According to PBEsol, Ge2 Mn1 Ni1 Sr1 (I4̄m2, tetragonal) (biaxial ε_∥ = -1%, (110) plane) has a V/N of 18 Å³/atom.
According to r2SCAN, Ba2ZnBi2 (Ibam) (+1.2% uniaxial strain along [010]) has a V/N of 38 Å³/atom. As measured, unstrained Ba2ZnBi2 (Ibam) has a volume of 36.96 Å³/atom (200 K, diffraction).